Calculated properties

Crystal; measured; Theory; Remark; Highest phonon wavenumber at q = 0 (without LO–TO splitting) [cm⁻¹]
AlAs (aluminum arsenide); highest zone-centre phonon = 363 cm⁻¹ (zinc blende, Raman); DFT-PBEsol; without LO-TO splitting; 352